First-principles data

At the r2SCAN+D3(BJ) level, Ba2LaNbO6 (C2/m, No. 12) shows an ε(0) of 44.4. Experiment gives it a static permittivity of 45 (Hakki-Coleman resonator).